1. Sn5S7 in C2/m: r2SCAN+rVV10 magnetic moment per atom 0.0 μB/atom
2. triclinic strontium plumbate in #2, (010) slab: DFT (r2SCAN) surface energy 0.7 J m⁻²
3. LiTaO2 in P63/mmc, (0001) surface: DFT (r2SCAN) IP 1.6 eV
4. trigonal Zn2GdLiGe2 in #164: DFT (r2SCAN) shear modulus of elasticity 51 GPa, Young's modulus E 124 GPa
5. 10H-SiC in P3m1, interstitial Al: r2SCAN, against HSE06's band edges depth of the defect's deepest level from the nearer band edge 0.85 eV
6. orthorhombic NbGe in #63: DFT (r2SCAN) mean atomic volume 17 Å³ per atom
7. C2/c clinoferrosilite (ferrous metasilicate): r2SCAN+U ΔE_f -2.5 eV atom⁻¹; vs observed: FeSiO3 (phase not stated): formation enthalpy = -276 kcal/mol (298 K)
8. monoclinic GaCuSeS in #9: hybrid DFT (HSE06) calculated minimum direct band gap 1.74 eV, calculated band-gap energy (incl. SOC) 1.72 eV, volumetric mass density 4.95 g/cm3, formation energy with respect to competing phases 6 meV atom⁻¹; vs observed: GaCuSeS (I-42d): optical gap = 1.92 eV (temperature not clearly stated, probably 77 K, absorption), band gap = 2.08 eV (experimental value quoted from Samanta)
9. orthorhombic CuLaBaS3 in #62, (201) slab: r2SCAN+rVV10 surface energy 0.8 J m⁻²
10. hexagonal Ag2Ba in #191: DFT (r2SCAN) calculated electronic band gap 0.0 eV
11. monoclinic TiSc5N4 in #12: DFT (r2SCAN) magnetic moment per atom 0.0 μB/atom
12. orthorhombic PrLaS3 in #62: DFT (r2SCAN) mean atomic volume 25 Å³ per atom
13. tetragonal Y5P4S in #87: r2SCAN+rVV10 shear modulus of elasticity 67 GPa, Young's modulus E 163 GPa
14. rhombohedral CuPd3Ca2 in #166, (10-11) slab: r2SCAN+rVV10 surface energy 1.4 J m⁻²
15. Sr2OI2 in Ibam: hybrid DFT (HSE06) calculated electronic band gap 4.4 eV
16. monoclinic Al15GaC8S8 in #5: r2SCANh ΔE_f -0.7 eV atom⁻¹
17. orthorhombic InNd2Te in #63: DFT (r2SCAN) volumetric mass density 6.98 g/cm3, formation energy with respect to competing phases -13 meV atom⁻¹, density of states at the Fermi level 0.51 per eV per atom
18. hexagonal SnRuPrH2 in #194: hybrid DFT (HSE06) (remark: 4f levels left out) calculated electronic band gap 0.0 eV
19. CsFeAs in P4/nmm, (001) surface: r2SCAN+rVV10 surface energy 0.1 J m⁻²
20. triclinic W12ZrSc7O48 in #1: DFT (r2SCAN) magnetic moment per atom 0.0 μB/atom
21. marcasite-type osmium diphosphide in #58: hybrid DFT (HSE06) calculated minimum direct band gap 1.86 eV, calculated band-gap energy (incl. SOC) 1.36 eV; vs observed: optical gap = 1.2 eV (at 300 K, by optical reflectance, on a polycrystal)
22. CaZnSi3O8 in P-1: hybrid DFT (HSE06) magnetic moment per atom 0.0 μB/atom
23. rhombohedral UThC2 in #166: DFT (r2SCAN) mean atomic volume 17 Å³ per atom
24. monoclinic PdBe7Ag16Ge8S32 in #5: DFT (r2SCAN) ΔE_f -0.5 eV atom⁻¹